LDA gives rutile ruthenium dioxide a mean atomic volume of 10.1 Å³ per atom. As measured, it has a volume of 10.45 Å³/atom (diffraction).
r2SCAN predicts that V10PtRh (space group Pmma, #51) ((2,2) superlattice) has a mean atomic volume of 13.3 Å³ per atom.
optB86b-vdW predicts that SrCuP (space group P-6m2, #187) has a mean atomic volume of 20.6 Å³ per atom.
PBEsol gives ordered Ta3Al0.5Ga0.5 (space group Amm2, #38) ((1,1) superlattice) a mean atomic volume of 17.0 Å³ per atom.
PBEsol predicts that delafossite copper aluminum oxide (space group R-3m, #166) has a mean atomic volume of 9.9 Å³ per atom. Experimentally, it has a volume of 10.04 Å³/atom (diffraction).
mBEEF gives CuHg2BS4 (space group I-4, #82) a mean atomic volume of 19.3 Å³ per atom.
optPBE-vdW gives Co2GaGe (space group Fm-3m, #225) a mean atomic volume of 12.3 Å³ per atom.
MACE-MPA-0 (machine-learned potential) gives TiNiIn (space group P63/mmc, #194) a mean atomic volume of 15.7 Å³ per atom.
PBEsol predicts that Hf2ZrTaW4Si4 (space group Amm2, #38) ((1,1) superlattice) has a mean atomic volume of 15.7 Å³ per atom.
HSE03 gives MoPd2 (space group I4/mmm, #139) a mean atomic volume of 14.8 Å³ per atom.
MACE-MPA-0 (machine-learned potential) predicts that B2 MgY (space group Pm-3m, #221) has a mean atomic volume of 27.6 Å³ per atom. Measurements on MgY (Pm-3m) find a volume of 27.65 Å³/atom (diffraction).
PBEsol gives Sc6Ru4FeCo (space group Pmmm, #47) ((1,1) superlattice) a mean atomic volume of 15.6 Å³ per atom.
PET-OMat-S (machine-learned potential) predicts that RbKBa2P2 (space group P-4m2, #115) ((1,1) superlattice) has a mean atomic volume of 38.9 Å³ per atom.
r2SCAN predicts that Ag2InGaO4 (space group P2/c, #13) ((2,2) superlattice) has a mean atomic volume of 13.4 Å³ per atom.
LDA gives VPdPt (space group Pmmn, #59) ((2,2) superlattice) a mean atomic volume of 13.7 Å³ per atom.
PBEsol predicts that IrCo2Ni2 (space group P4/n) (2 + 2 superlattice) has a mean atomic volume of 11.1 Å³ per atom.